DFT results

Crystal  Space group  Method  Lattice constant a [angstrom]  Lattice constant b [angstrom]  Cell length c [angstrom]  ρ_calc [g/cm³]  Average distance from each atom to its closest neighbor [angstrom]  Angle between the a and c axes of the conventional cell [degrees]  lab value
hafnium triselenide  P21/m  HSE06+D3  5.367  3.709  9.605  7.275  2.520  97.35  a = 5.379 Å (295 K, powder X-ray diffraction, on the paper's own axes)